Calculations on LiTl(BF4)2 in R-3 with r2SCAN meta-GGA yield a volume of 12.7 Å³ per atom. With r2SCAN+U, we obtain for SrCoF$_{4}$ in P2$_{1}$ a volume of 13.8 Å³ per atom. With r2SCAN meta-GGA, we obtain for BaAuIn$_{2}$Ga in I4mm a volume of 25.8 Å³ per atom. With r2SCAN meta-GGA, we obtain for Hf$_{2}$Pd in Fd$\bar{3}$m a volume of 19.9 Å³ per atom. In experiments on Hf2Pd (I4/mmm), the volume is 19.48 Å³/atom (diffraction). Calculations on Ba$_{6}$PdSb$_{2}$N in P2$_{1}$/c with r2SCAN+rVV10 yield a volume of 37.1 Å³ per atom. With r2SCAN meta-GGA, we obtain for Zr$_{2}$Pt$_{3}$Au$_{3}$ in R32 a volume of 17.7 Å³ per atom. Calculations on Yb$_{2}$SbI in R$\bar{3}$m with r2SCAN+rVV10 yield a volume of 31.7 Å³ per atom. With r2SCAN+rVV10, we obtain for C7H5Br2NS in P21/c a volume of 13.6 Å³ per atom. Calculations on NaPmSe$_{2}$ in R$\bar{3}$m with r2SCAN+rVV10 yield a volume of 26.5 Å³ per atom. Calculations on Ti$_{2}$MoP$_{2}$ in P4/mbm with r2SCAN meta-GGA yield a volume of 14.1 Å³ per atom. With r2SCAN meta-GGA, we obtain for SrBeTh$_{2}$N$_{4}$ in Cmcm a volume of 16.1 Å³ per atom. Calculations on KAl$_{2}$Br$_{8}$ in P$\bar{1}$ with r2SCAN+rVV10 yield a volume of 33.9 Å³ per atom. With r2SCAN meta-GGA, we obtain for Mg2NiAu8 in Immm a volume of 17.3 Å³ per atom. With r2SCAN meta-GGA, we obtain for RbLiN2H4S2O6 in P-1 a volume of 12.0 Å³ per atom. As measured, it has a volume of 12.10 Å³/atom (diffraction). Calculations on Tl$_{4}$PaS$_{4}$ in C2/m with r2SCAN+rVV10 yield a volume of 28.1 Å³ per atom. Calculations on LiSmGe$_{2}$ in Pnma with r2SCAN meta-GGA yield a volume of 20.1 Å³ per atom. When LiSmGe2 (Pnma) is measured, the volume is 19.92 Å³/atom (200 K, diffraction). Calculations on La3Zn8 in Immm with r2SCAN meta-GGA yield a volume of 21.7 Å³ per atom. Calculations on Hf$_{2}$ZrCoCu$_{2}$Al$_{3}$ in Amm2 with r2SCAN meta-GGA yield a volume of 15.9 Å³ per atom. With r2SCAN meta-GGA, we obtain for orthorhombic HoNi5Ge3 in Pnma a volume of 13.6 Å³ per atom. Calculations on rhombohedral Cs4Sm3TmSe8 in R-3m with r2SCAN+rVV10 yield a volume of 32.6 Å³ per atom. With r2SCAN meta-GGA, we obtain for Fe$_{8}$GaGe$_{2}$ in Immm a volume of 12.8 Å³ per atom. With r2SCAN meta-GGA, we obtain for Zr$_{4}$FePt in P4/mcc a volume of 19.8 Å³ per atom. With r2SCAN meta-GGA, we obtain for BaCa$_{4}$Rh in C2/c a volume of 39.5 Å³ per atom. Calculations on Mg2Zn2Ga in Immm with r2SCAN meta-GGA yield a volume of 17.9 Å³ per atom. Calculations on Ca$_{7}$La$_{4}$Ge$_{6}$ in C2/m with r2SCAN meta-GGA yield a volume of 29.4 Å³ per atom. With r2SCAN+rVV10, we obtain for NaTlO in Pmmn a volume of 19.4 Å³ per atom. With r2SCAN meta-GGA, we obtain for Hf$_{6}$RuN in P$\bar{1}$ a volume of 18.6 Å³ per atom. With r2SCAN meta-GGA, we obtain for Rb2NpF6 in Cmcm a volume of 17.4 Å³ per atom. With r2SCAN meta-GGA, we obtain for CaLaPd$_{4}$ in F$\bar{4}$3m a volume of 19.4 Å³ per atom. With r2SCAN meta-GGA, we obtain for Sr$_{2}$AmOsO$_{6}$ in P2$_{1}$/c a volume of 14.2 Å³ per atom. With r2SCAN meta-GGA, we obtain for SrAg2SnF8 in P2/m a volume of 15.1 Å³ per atom. With r2SCAN meta-GGA, we obtain for ScHfCoRh in F$\bar{4}$3m a volume of 16.4 Å³ per atom.